Computed values

Calculations on Fe4 Pd3 Pt2 [Imm2, No. 44] with DFT-r2SCAN (remark: doubtful: the cells may differ in a second way, such as a distortion that only some of them made, so their differences needn't come from the stated change) yield a magnetization M of 1.60 μ_B/atom. Calculations on Cr1 Pt2 W5 [P-4m2, No. 115] with DFT-HSE06 (remark: doubtful: it includes the strain energy of another functional's geometry) yield an energy of mixing ΔE_mix (reference states: Cr3Pt and W3Pt, both in space group Pm-3n) of -113.6 meV per atom. Calculations on Au1 Pd5 [P4/mmm, No. 123] with DFT-PBEsol yield an average volume per atom of 15.0 Å^3/atom. With DFT-r2SCAN, we obtain for a (010)-oriented Pb3 S1 Te3 Zn1 surface [Amm2, No. 38] (11.8 Å thick film) an ionization energy of 5.00 eV. With DFT-HSE06, we obtain for the neutral Ir(i) defect in Ba1 Ga2 Ir1 [P63/mmc, No. 194] (simulation box of 32 atoms) a near-Fermi-level density of states (DOS, window half-width ≈ 0.4 eV) of 0.432 states/eV per atom. Calculations on the La(Ba) defect (8-fold site) in Ba3 Mn2 S6 [Fmmm, No. 69] (substituted fraction x = 1/9) with DFT-HSE06 yield a net magnetic moment of the simulation cell (spin only) of 25 μ_B and a highest spin magnetic moment among all atomic sites of 3.998 μ_B. Calculations on a (100)-oriented Ag2 Ge1 S2 Se1 surface [Cmc21, No. 36] (11.8 Å thick film) with PET-OMat-S (machine-learned potential) yield a surface energy per unit area of 0.10 J/m². Calculations on La1 O7 Si2 Y1 [C2, No. 5] with DFT-PBEsol yield a Debye temperature from elastic constants of 451.2 K. With r2SCAN+rVV10, we obtain for an atomically thin sheet of lead monoxide [Pnma, No. 62] (2L) a calculated minimum direct energy gap of 2.546 eV. Experimentally, bulk PbO (P4/nmm) has a smallest direct gap of 2.84 eV (300 K, optical absorption). Calculations on Ir6 Nb7 [R-3m, No. 166] with PET-OMAD-S (machine-learned potential) (remark: without LO-TO splitting) yield a highest Γ-point phonon frequency of 287 1/cm. Calculations on a (010)-oriented C1 Ti1 V2 surface [Cmcm, No. 63] (8.6 Å thick film) with DFT-PBEsol yield an electron work function of 3.98 eV. With DFT-r2SCAN, we obtain for Ir1 Mg2 Nb1 [F-43m, No. 216] an a-axis length of 6.398 Å.